In2GaP3 (P3m1), (11-20) slab, slab thickness = 10.1 Å / optB88-vdW / conduction band minimum below the vacuum level 4.13 eV
In2AlP2Sb (Imm2), (0 1 0) slab, slab thickness = 8.6 Å / r2SCAN+D4 / conduction band minimum below the vacuum level 3.96 eV
Cd2SnO4 (Pbam), (010) surface, 5.0 Å film / LDA / conduction band minimum below the vacuum level 5.20 eV
Sn2Ge2C (Cm), (010) surface, 5.9 Å film / r2SCAN / conduction band minimum below the vacuum level 4.03 eV
β-germanium nitride (P6_3/m), (0001) slab, slab thickness = 6.1 Å / LDA / conduction band minimum below the vacuum level 5.23 eV
4H-SnS2 (P63mc), sheet, 3 layers / PBE0@PBE / conduction band minimum below the vacuum level 4.77 eV; vs measured: SnS2 (P-3m1): electron affinity 4.2 eV
hessite (silver telluride), (0 1 0) slab, slab thickness = 6.6 Å / PBEsol / conduction band minimum below the vacuum level 4.36 eV
SiGeO4 (Cmmm), (1 0 0) slab, slab thickness = 12.3 Å / optB88-vdW / conduction band minimum below the vacuum level 5.89 eV
Ge2SSe (Pmc2_1), 2D form, 2-layer-thick film / PBEsol (remark: doubtful) / conduction band minimum below the vacuum level 3.69 eV
KMo3S3 (P63/m), (0001) surface, 4.4 Å film / HSE06 / conduction band minimum below the vacuum level 3.69 eV
SnSSe (P6_3mc), 2D form, 4-layer-thick film / r2SCAN+rVV10 (remark: doubtful) / conduction band minimum below the vacuum level 5.95 eV
PbSiGe2 (Pmn2_1), (1 0 0) slab, slab thickness = 8.4 Å / r2SCAN+SOC / conduction band minimum below the vacuum level 4.48 eV
Mg4ZnO5 (C2/m), (1 0 0) slab, slab thickness = 12.9 Å / LDA / conduction band minimum below the vacuum level 4.53 eV
SnGeSb4Se8 (C2/m), 2D form, 2-layer-thick film / rVV10 / conduction band minimum below the vacuum level 5.09 eV
B2 cesium chloride, (1 1 0) slab, slab thickness = 11.2 Å / HSE06 / conduction band minimum below the vacuum level 0.92 eV
silver copper sulfide (AgCuS) (Cmcm), (1 0 0) slab, slab thickness = 3.9 Å / LDA / conduction band minimum below the vacuum level 3.28 eV
wurtzite ZnSe (P63mc), (10-10) surface, 3.5 Å film / HSE06@PBE / conduction band minimum below the vacuum level 3.28 eV; vs measured: ZnSe (F-43m): electron affinity 4.09 eV (300 K)
tungsten disulfide (WS2), neutral W-site vacancy (V_W) in a sheet, supercell of 36 atoms / HSE06 / conduction band minimum below the vacuum level 5.23 eV
Sn2STe (Cm), (0 1 0) slab, slab thickness = 4.3 Å / PBE / conduction band minimum below the vacuum level 3.61 eV
α-molybdenum ditelluride, 2D form, layer count 1 / PBEsol / conduction band minimum below the vacuum level 3.82 eV; vs measured: MoTe2 (P63/mmc): electron affinity 4.14 eV (film, 5.6 nm, UPS valence edge combined with the Tauc gap)
Ga3Al3As2PSb3 (P31m), (10-10) surface, 6.3 Å film / PBE+D3 / conduction band minimum below the vacuum level 4.55 eV
GeSi3 (C2/m), (100) surface, 6.3 Å film, hydrogen-capped / AM05 / conduction band minimum below the vacuum level 3.33 eV
PbNiI4 (C2/m), 2D form, layer count 1 / rev-vdW-DF2 / conduction band minimum below the vacuum level 5.32 eV
ScGaO3 (R-3), (11-20) slab, slab thickness = 7.8 Å / LDA / conduction band minimum below the vacuum level 4.03 eV
HfSiC2 (R3m), (11-20) surface, 9.9 Å film / r2SCAN / conduction band minimum below the vacuum level 2.80 eV
rutile GeO2 (P42/mnm), (001) surface, 4.3 Å film / PBEsol+D3(BJ) / conduction band minimum below the vacuum level 6.17 eV
HZO (HfZrO4) (C2/m), (1 0 0) slab, slab thickness = 11.8 Å / PBEsol (remark: doubtful: the cell's symmetry or starting geometry may have kept it from a lower structure) / conduction band minimum below the vacuum level 3.28 eV
Ga4AlPAs4 (Cm), (0 1 0) slab, slab thickness = 7.9 Å / PBEsol / conduction band minimum below the vacuum level 4.15 eV
AgBiPI (R3m), (11-20) slab, slab thickness = 4.1 Å / PBEsol+D3(BJ) / conduction band minimum below the vacuum level 3.78 eV
PdPtSe2S2 (P-1), 2D form, layer count 1 / LDA / conduction band minimum below the vacuum level 4.36 eV
CdSnTe3 (R3m), (11-20) surface, 8.9 Å film / PBE / conduction band minimum below the vacuum level 4.03 eV
aluminum phosphide (AlP), thin (110)-oriented layer, roughly 10 Å in thickness, outermost P sites occupied by As / PBEsol / conduction band minimum below the vacuum level 4.74 eV